Calculated properties

Task: estimate the GW (G0W0@PBE) result for cubic SrTiO$_3$.
Answer: calculated energy gap 3.31 eV
In experiments on SrTiO3 (Pm-3m), the band gap is 3.25 eV (perovskite, indirect).

Q: What does PBE+D3 give for ordered In$_{1.5}$Ga$_{0.5}$O$_3$ (space group R3)?
A: The calculated energy gap is 1.06 eV.

Q: What does HSE06@PBE give for ordered MoS$_{1.5}$Se$_{0.5}$ (space group P3m1) (+3.6% uniaxial strain parallel to [1$\bar{1}$00])?
A: The calculated energy gap is 1.10 eV.
Measurements on MoS1.5Se0.5 (alloy, P63/mmc) find an optical gap of 1.79 eV (1 layer, photoluminescence).

Q: What does r2SCAN+D3(BJ)-ATM give for AuGaF$_4$ (space group Cmmm) (lattice fixed to that of AuScF$_4$)?
A: The calculated energy gap is 0.83 eV.

Task: estimate the hybrid DFT (HSE06) result for zincblende AlP.
Answer: calculated energy gap 2.41 eV
Measurements on it find a band gap of 2.5 eV (sphalerite, 298 K).

Task: estimate the DFT (r2SCAN) result for Ti4VCN4 (space group R3m) (-1% uniaxial strain along [0001]).
Answer: calculated energy gap 0.00 eV

Q: What does DFT (LDA) give for ordered Sn$_{0.5}$Ge$_{0.5}$Te (space group Cm)?
A: The calculated energy gap is 0.33 eV.

Task: estimate the DFT (LDA) result for CsCl-type CsBr.
Answer: calculated energy gap 4.50 eV
Experimentally, CsBr (Pm-3m) has a band gap of 7.3 eV.

Q: What does mBJ give for SnGe$_2$O$_6$ (space group C222)?
A: The calculated energy gap is 4.66 eV.

Task: estimate the DFT (PBE) result for AgCuAl$_2$ (space group Pmm2) (uniaxial [001] strain of +4.5%, laterally clamped).
Answer: calculated energy gap 0.00 eV

Q: What does DFT (LDA) give for ScBP$_2$ (space group P$\bar{3}$m1) (pressure: 7.5 GPa)?
A: The calculated energy gap is 0.00 eV.

Task: estimate the GW (G0W0@LDA) result for cubic ZnSe ((111)-plane biaxial strain: +1%).
Answer: calculated energy gap 1.70 eV
When unstrained ZnSe (zincblende, F-43m) is measured, the band gap is 2.67 eV.

Q: What does DFT (PBEsol) give for ordered Ge$_{0.5}$Si$_{0.5}$O$_2$ (space group P2$_1$) (+0.8% uniaxial strain parallel to [001])?
A: The calculated energy gap is 4.14 eV.

Task: estimate the DFT (LDA) result for ScB$_2$As$_3$ (space group Cmc2$_1$) (pressure: 16 GPa).
Answer: calculated energy gap 0.00 eV

Q: What does DFT (PBEsol) give for PdAu (space group R$\bar{3}$m) ((10$\bar{1}$0)-plane biaxial strain: +1.2%)?
A: The calculated energy gap is 0.00 eV.

Q: What does hybrid DFT (HSE06) give for ordered Ge$_{0.75}$Si$_{0.25}$ (space group P3m1)?
A: The calculated energy gap is 0.67 eV.

Q: What does TASK give for HfSe$_2$ (space group Pa$\bar{3}$)?
A: The calculated energy gap is 0.68 eV.
Experiment gives HfSe2 (P-3m1) a band gap of 1.1 eV.

Task: estimate the DFT (PBEsol) result for ScTaAl2 (space group Pmn21) (+2% biaxial strain in the (001) plane).
Answer: calculated energy gap 0.00 eV

Task: estimate the HSE06@PBE result for alpha-GaPO4 (space group P3121) (+2.4% biaxial strain in the (0001) plane).
Answer: calculated energy gap 6.71 eV
Measurements on unstrained GaPO4 (P3121) find a band gap of 7.1 eV.

Task: estimate the PBE0@PBE result for MgIn$_2$Se$_4$ (space group I$\bar{4}$2d).
Answer: calculated energy gap 2.43 eV

Task: estimate the DFT (PBE) result for PbAl$_2$ZrO$_6$ (space group P4/mmm).
Answer: calculated energy gap 1.77 eV

Task: estimate the PBE0@PBE result for α-MoO$_3$ (space group Pnma).
Answer: calculated energy gap 4.04 eV
In experiments on MoO3 (Pnma), the band gap is 2.9 eV.

Q: What does HSE06@PBE give for RbAuC$_2$N$_2$ (space group R$\bar{3}$) ((0001)-plane biaxial strain: +1.6%)?
A: The calculated energy gap is 4.36 eV.

Q: What does GFN1-xTB (tight binding) give for GeSi$_2$N$_4$ (space group Pm) (-1.6% uniaxial strain parallel to [100])?
A: The calculated energy gap is 3.71 eV.

Task: estimate the PBE0 result for InGa$_2$P$_3$ (space group Imm2) (lattice fixed to that of InGa$_2$As$_3$).
Answer: calculated energy gap 2.25 eV

Q: What does LAK give for Ni7AuIn4 (space group P-6m2) (at 8 GPa)?
A: The calculated energy gap is 0.00 eV.

Q: What does HSE06@PBE give for ordered In$_{0.25}$Ga$_{0.25}$Al$_{0.5}$N (space group Pm)?
A: The calculated energy gap is 2.86 eV.

Task: estimate the DFT (r2SCAN) result for TaMo (space group Cmmm) (+0.8% biaxial strain in the (001) plane).
Answer: calculated energy gap 0.00 eV

Task: estimate the optB88-vdW result for AsF$_5$ (space group P6$_3$/mmc).
Answer: calculated energy gap 3.90 eV

Task: estimate the HSE06@PBE result for LaYO$_3$ (space group P3m1) (pressure: 10 GPa).
Answer: calculated energy gap 5.86 eV

Q: What does DFT (LDA) give for In6P5As (space group C222) (-2.4% biaxial strain in the (001) plane, other dimensions held)?
A: The calculated energy gap is 0.29 eV.

Task: estimate the DFT (PBE) result for ordered Ta$_{0.5}$Nb$_{0.5}$N (space group Imm2).
Answer: calculated energy gap 0.42 eV